Within DFT-HSE06, Cd4ZnS5 (space group R3m) is found to have a theoretical smallest valence-to-conduction band separation at the same k-point of 2.20 eV.
perovskite potassium trifluorozincate was studied in DFT-HSE06, where its theoretical smallest valence-to-conduction band separation at the same k-point equals 7.86 eV, its crystallographic density Dx equals 3.95 g/cm^3 and its ΔE vs. competing phases equals -17 meV per atom. In the lab, it shows a density of 4.02 g/cm³ (perovskite).
Within r2SCANh, orthorhombic TaZn₂N₃ (space group Cmc2₁) is found to have a theoretical smallest valence-to-conduction band separation at the same k-point of 3.49 eV, a theoretical fundamental gap including spin–orbit effects of 3.39 eV, a crystallographic density Dx of 7.79 g/cm^3 and a ΔE vs. competing phases of -108 meV per atom. In the lab, TaZn2N3 (alloy, P63mc) shows a band gap of 2.4 eV (film, UV-Vis absorption).
CsUVO6 (space group P21/c) was studied in DFT-HSE06, where its theoretical smallest valence-to-conduction band separation at the same k-point equals 3.91 eV.
monoclinic CdAg₂GeSe₄ (space group Pc) was studied in DFT-HSE06, where its theoretical smallest valence-to-conduction band separation at the same k-point equals 1.27 eV.
Within DFT-HSE06, triclinic SnIn₅Sb₃Te (space group P1) is found to have a theoretical smallest valence-to-conduction band separation at the same k-point of 0.30 eV and a theoretical fundamental gap including spin–orbit effects of 0.07 eV.
monoclinic GaCd₂AgSe₂S₂ (space group Cm) was studied in DFT-HSE06, where its theoretical smallest valence-to-conduction band separation at the same k-point equals 0.98 eV and its theoretical fundamental gap including spin–orbit effects equals 0.96 eV.
Within DFT-HSE06, tetragonal Ta₂BaRb₂O₇ (space group I4/mmm) is found to have a theoretical smallest valence-to-conduction band separation at the same k-point of 3.94 eV and a theoretical fundamental gap including spin–orbit effects of 3.58 eV.
Within DFT-HSE06, orthorhombic Zn₃K₂Se₄ (space group Ibam) is found to have a theoretical smallest valence-to-conduction band separation at the same k-point of 3.12 eV. As measured, Zn3K2Se4 (P2/c) has a band gap of 2.97 eV (powder, diffuse reflectance).
Within DFT-HSE06, orthorhombic TiNaCsO₃ (space group Cmcm) is found to have a theoretical smallest valence-to-conduction band separation at the same k-point of 5.22 eV and a theoretical fundamental gap including spin–orbit effects of 5.16 eV.
trigonal W₂Zn₂Na₂O₉ (space group P3̄c1) was studied in DFT-HSE06, where its theoretical smallest valence-to-conduction band separation at the same k-point equals 4.35 eV, its theoretical fundamental gap including spin–orbit effects equals 4.30 eV, its crystallographic density Dx equals 6.35 g/cm^3 and its ΔE vs. competing phases equals 22 meV per atom.
Within DFT-HSE06, rhombohedral GaScZnO₄ (space group R3m) is found to have a theoretical smallest valence-to-conduction band separation at the same k-point of 4.21 eV.